First-principles data

Within GGA-PBEsol, ZnHfO3 [R-3c, no. 167] is found to have a CBM effective mass of 0.38 mₑ.
Within r²SCAN, TiZrSi [Cmcm] is found to have a mean atomic volume of 17.8 Å³ per atom.
Measurements on Nb3In (Pm-3n) find a volume of 18.64 Å³/atom (diffraction). Within r²SCAN, A15 Nb3In is found to have a mean atomic volume of 18.7 Å³ per atom.
Li2SrTaNbO7 [I4mm] (1 + 1 superlattice) was studied in GGA-PBE, where its hole conductivity effective mass (directional harmonic mean) equals 1.653 mₑ.
Within EAM (force field), CoPdNi2 [P2/m, no. 10] is found to have a K_0 of 161 GPa.
Within SCAN, a sheet of Bi2S3 (two layers, turned 180°, S over Bi) is found to have an electron affinity χ of 5.29 eV.
Within r²SCAN, SrMnO3 [P63/mmc, no. 194] is found to have a net spin moment of 0.60 μ_B/atom.
Mg6O4SeS [P-3m1, no. 164] (1:1 superlattice) was studied in GGA-PBEsol, where its ΔE_f equals -2.06 eV atom⁻¹.
A sheet of Pt2STe (bilayer, one layer rotated by 180°, S directly above Te) was studied in DFT-LDA, where its average DOS within approximately ±0.2 eV of the Fermi level equals 0.467 states/eV per atom.
Within GGA-PBE, Mg2ZnCdTe4 [P-4m2, no. 115] (1:1 superlattice) is found to have a ΔE_f of -0.65 eV atom⁻¹.
Within DFT-LDA, TaWCN [P3m1, no. 156] (1:1 superlattice) (remark: doubtful) is found to have a lattice constant c of 6.000 angstrom.
W3Re [P42/mmc] was studied in GGA-PBE, where its mass density equals 19.10 g/cm^3, its average nearest-neighbor distance ⟨d_NN⟩ equals 2.594 angstrom, its lattice parameter a equals 5.028 angstrom, its lattice constant c equals 5.074 angstrom and its average nearest-neighbor distance around Re (CN = 14) equals 2.929 angstrom.